At the DFT (PBE) level, FeSi-type GeRu shows a theoretical smallest direct gap of 0.259 eV. Experimentally, GeRu (P213) has a band gap of 0.15 eV (B20 cubic, ceramic, electrical resistivity).
According to HSE06 hybrid DFT, orthorhombic ordered Hf₀.₅Ti₀.₅O₂ (space group P2₁2₁2) has a theoretical smallest direct gap of 4.319 eV.